When FeZr5As3 (P63/mcm, hexagonal) is calculated with PBE, the magnetic moment per atom is 0.2 μ_B/atom.
When SnZn2GeN4 (Pc, monoclinic) (uniaxial strain ∥ [001]: +0.75%) is calculated with PBE, the atomic volume is 13 Å³/atom.
We ran PBEsol on ordered InP0.5Sb0.5 (P3m1, trigonal) and found that its formation enthalpy is -0.1 eV atom⁻¹.
When chromium disulfide (Fd-3m, cubic) (biaxial ε∥ = +3%, (001) plane) is calculated with PBEsol, the atomic volume is 17 Å³/atom.
Measurements on W0.5Mo0.5S2 (alloy, P63/mmc) find a band gap of 1.4 eV (photoluminescence at ambient conditions). When ordered W0.5Mo0.5S2 (P-6m2, hexagonal) is calculated with HSE06, the theoretical band gap Eg is 1.4 eV.
We ran PBEsol on MnZnO3 (R32) (-3% biaxial strain in the (0001) plane) and found that its lattice strain perpendicular to the (0001) planes is 3.042 %.
We ran PBE on an atomically thin sheet of MoW2S5Se (uniaxial ε = +1% along the shortest lattice translation) (remark: doubtful) and found that its E_vac − E_CBM is 4.1 eV.
We ran PBEsol on Pb2Cs2Cl3Br3 (Pmmm, orthorhombic) (uniaxial strain ∥ [010]: +2.4%) and found that its distance from chlorine to the furthest atom in its first coordination sphere is 2.788 angstrom and its average strain perpendicular to the loading direction is -0.251 %.
When Pt2NCl (P-4m2, tetragonal) (keeping the Pt2NBr lattice) is calculated with revPBE, the theoretical band gap Eg is 0.0 eV.
When Hg6S5Se (P3m1) is calculated with SevenNet-0 (machine-learned potential), the C44 is 10.06 GPa, the Poisson's ratio νH in the Hill approximation is 0.384, the longitudinal sound velocity vl (polycrystalline) is 2.932 km/s, the polycrystalline shear wave velocity is 1.274 km/s and the Debye temperature from elastic constants is 141.5 K.
When GaIn2BiSe6 (R3, rhombohedral) is calculated with PBE, the conduction-band effective mass is 0.24 m_e.
We ran mBJ on LiKTe (P4/nmm, tetragonal) (biaxial ε∥ = +2%, (001) plane) and found that its theoretical band gap Eg is 3.8 eV.